First-principles data

When the (11-20) face of magnesium zinc oxide (MgZn3O4) (P3m1, no. 156) (8.1 Å thick layer) is calculated with PBEsol, the ionization potential is 5.9 eV.

When the Al2CS (11-20) surface (P3m1, no. 156) (8.6 Å thick layer) is calculated with r2SCAN+D3(BJ), the ionization potential is 4.8 eV.

In experiments on TlI (Cmcm), the ionisation energy is 5.6 eV (p-type). When a freestanding sheet of thallium iodide (TlI) (Cmcm, no. 63) (4-layer slab) is calculated with rev-vdW-DF2, the ionization potential is 5.2 eV.

We ran LDA on a freestanding sheet of BP (P-6m2, no. 187) (1-layer slab) and found that its ionization potential is 5.5 eV.

When the MgGeP2 (010) surface (Pna21, no. 33) (16.3 Å thick layer) is calculated with PBE+D3(BJ), the ionization potential is 5.2 eV.

In the lab, GaSe (P-6m2) shows an ionisation energy of 5.4 eV (ultraviolet photoemission in ultrahigh vacuum). When a freestanding sheet of 4H-GaSe (2-layer slab) is calculated with LDA, the ionization potential is 5.7 eV.

When a sheet of Sn3S5Se (Cm) (1 layer) is calculated with LDA (remark: doubtful), the ionization potential is 6.3 eV.

We ran PBE on the Pb2SSe (100) surface (Pmmn, no. 59) (4.3 Å thick layer) and found that its ionization potential is 4.8 eV.

When the BaSiN2 (001) surface (Cmce, no. 64) (3.8 Å thick layer) is calculated with HSE06@PBE, the ionization potential is 3.6 eV.

In experiments on MgO (Fm-3m), the ionisation energy is 6.7 eV (MIES). When the B4 MgO (10-10) surface (5.7 Å thick layer) is calculated with PBEsol, the ionization potential is 5.6 eV.

We ran rev-vdW-DF2 on a freestanding sheet of indium selenide (InSe) (R3m, no. 160) (1-layer slab) and found that its ionization potential is 6.2 eV.

We ran PBE on the α-Sn (001) surface (Fd-3m, no. 227) (H-capped slab of thickness 13.1 Å) and found that its ionization potential is 4.6 eV.